{"formula": "KNa3F4", "sg": "Pm-3m", "xc": "DFT (PBEsol)", "volume per atom [A^3/atom]": 14.5}
{"formula": "Li2CuAs", "sg": "P6_3/mmc, hexagonal", "xc": "DFT (LDA)", "volume per atom [A^3/atom]": 13.9}
{"formula": "CaCd2Sb2", "sg": "P-3m1", "xc": "DFT (PBEsol)", "volume per atom [A^3/atom]": 28.0, "lab value": "volume = 28.44 Å³/atom (diffraction)"}
{"formula": "LiZnPS4", "sg": "I-4, tetragonal", "xc": "DFT (LDA)", "volume per atom [A^3/atom]": 19.8, "lab value": "volume = 20.96 Å³/atom (diffraction)"}
{"formula": "Ag2InAu", "sg": "P4/mmm, tetragonal", "xc": "DFT (r2SCAN)", "volume per atom [A^3/atom]": 18.4}
{"formula": "GaBAs2", "sg": "R3m, rhombohedral", "xc": "PET-OMat-S (machine-learned potential)", "volume per atom [A^3/atom]": 18.7}
{"formula": "fergusonite LaNbO4", "sg": "C2/c, monoclinic", "xc": "DFT (r2SCAN)", "volume per atom [A^3/atom]": 13.9, "lab value": "volume = 13.95 Å³/atom (diffraction)"}
{"formula": "tetragonal CsHF2", "xc": "DFT (PBEsol)", "volume per atom [A^3/atom]": 18.0}
{"formula": "MoVC2", "sg": "R3m, rhombohedral", "xc": "DFT (r2SCAN)", "volume per atom [A^3/atom]": 12.0}
{"formula": "zinc-blende CdS", "case": "(110)-plane biaxial strain: +1.5%", "xc": "MACE-MPA-0 (machine-learned potential)", "volume per atom [A^3/atom]": 26.7, "lab value": "unstrained CdS (F-43m): volume = 24.81 Å³/atom (diffraction)"}
{"formula": "BAlP2", "sg": "P3m1, trigonal", "xc": "DFT (PBE)", "volume per atom [A^3/atom]": 16.1}
{"formula": "fluorite-type PtGa2", "sg": "Fm-3m", "xc": "DFT (PBEsol)", "volume per atom [A^3/atom]": 17.3, "lab value": "volume = 17.21 Å³/atom (diffraction)"}
{"formula": "α-quartz SiO2", "sg": "P3121", "case": "-0.5% biaxial strain in the (0001) plane", "xc": "DFT (PBE)", "volume per atom [A^3/atom]": 13.2, "lab value": "unstrained SiO2 (P3221): volume = 12.55 Å³/atom (diffraction)"}
{"formula": "NaCl-type BaS", "xc": "DFT (PBE)", "volume per atom [A^3/atom]": 33.4, "lab value": "volume = 32.58 Å³/atom (diffraction)"}
{"formula": "SiSn", "sg": "P-6m2", "xc": "DFT (PBE)", "volume per atom [A^3/atom]": 27.8}
{"formula": "GeSi3", "sg": "Fmm2, orthorhombic", "case": "uniaxial [100] strain of +1%", "xc": "PET-OMat-S (machine-learned potential)", "volume per atom [A^3/atom]": 22.4}